First-principles data

- CsUO3 in Pm-3m: hybrid DFT (HSE06) theoretical bandgap 3.7 eV
- SiOF<sub>6</sub> in Cm: hybrid DFT (HSE06) theoretical bandgap 6.2 eV
- GaInO<sub>3</sub> in R3c: hybrid DFT (HSE06) theoretical bandgap 3.4 eV; vs lab value: GaInO3 (β-Ga2O3 type, C2/m): band gap = 3.3 eV (approximate)
- In3Al2BiSb4 in No. 160: HSE06+D3 theoretical bandgap 0.8 eV
- BaLaNb2O3N3 in Pc: hybrid DFT (HSE06) theoretical bandgap 2.4 eV
- PdMgF<sub>6</sub> in R-3: DD-r²SCANH with spin-orbit coupling theoretical bandgap 6.6 eV
- CdIn3SnP5 in C2221: hybrid DFT (HSE06) theoretical bandgap 1.3 eV
- In2Te5(I) in Cc: hybrid DFT (HSE06) theoretical bandgap 1.3 eV
- ZnAlAsS in R3m: hybrid DFT (HSE06) theoretical bandgap 2.3 eV
- WRh<sub>2</sub>O<sub>6</sub> in P-31m: DFT (r2SCAN) theoretical bandgap 0.1 eV
- TiPbO<sub>3</sub> in P4<sub>1</sub>22: hybrid DFT (HSE06) theoretical bandgap 3.1 eV
- CoBO<sub>3</sub> in Pbca: hybrid DFT (HSE06) theoretical bandgap 3.7 eV
- MgO: an optimally tuned hybrid theoretical bandgap 8.3 eV; vs lab value: band gap = 7.8 eV
- Pt3B8S14 in P-3: r²SCAN+rVV10 theoretical bandgap 1.2 eV
- chalcopyrite CdSiAs2 in I-42d: DD-RSH-CAM with spin-orbit coupling theoretical bandgap 1.5 eV; vs lab value: band gap = 1.52 eV (chalcopyrite, 300 K, direct, undoped)
- Li<sub>3</sub>GeSb<sub>3</sub>Te<sub>7</sub> in P3m1: hybrid DFT (HSE06) theoretical bandgap 0.5 eV
- C40 VSi<sub>2</sub> in P6<sub>2</sub>22: DFT (r2SCAN) theoretical bandgap 0.0 eV; vs lab value: band gap = 0 eV (a metal, no gap)
- Tl<sub>12</sub>GeO<sub>16</sub>Te<sub>4</sub> in I-43m: hybrid DFT (HSE06) theoretical bandgap 2.7 eV
- BeLiN in P4/nmm: hybrid DFT (HSE06) theoretical bandgap 4.3 eV
- Ti2PoO6 in C2/m: r²SCANh theoretical bandgap 2.5 eV
- CsZnAlAs2 in I-4m2: hybrid DFT (HSE06) theoretical bandgap 1.1 eV
- GaAsHI in P3m1: hybrid DFT (HSE06) theoretical bandgap 1.1 eV
- TiTaIrPtGe2 in Pmm2, no. 25: hybrid DFT (HSE06) theoretical bandgap 1.3 eV
- B<sub>4</sub>O<sub>3</sub>N<sub>2</sub> in P1: r²SCAN+rVV10 theoretical bandgap 5.2 eV
- Ga<sub>8</sub>In<sub>4</sub>Zn<sub>2</sub>Li<sub>6</sub>Se<sub>12</sub>S<sub>5</sub> in P-3m1: hybrid DFT (HSE06) theoretical bandgap 1.3 eV
- FeSn2 in I4/mcm: DFT (r2SCAN) theoretical bandgap 0.0 eV
- LiLuSn in F-43m: hybrid DFT (HSE06) theoretical bandgap 1.1 eV
- VBeYO<sub>4</sub> in Pnma: hybrid DFT (HSE06) theoretical bandgap 3.0 eV
- TiO<sub>2</sub> in C2/m: DFT (r2SCAN) theoretical bandgap 3.3 eV; vs lab value: TiO2 (phase not stated): band gap = 3.0 eV (bulk)
- MoPb<sub>3</sub>O<sub>6</sub> in P2<sub>1</sub>/m: hybrid DFT (HSE06) theoretical bandgap 3.5 eV
- NaCs<sub>2</sub>SbCl<sub>6</sub> double perovskite in Fm-3m: rev-vdW-DF2 theoretical bandgap 3.0 eV
- RhOs<sub>3</sub>SrB<sub>4</sub> in P-1: DFT (r2SCAN) theoretical bandgap 0.0 eV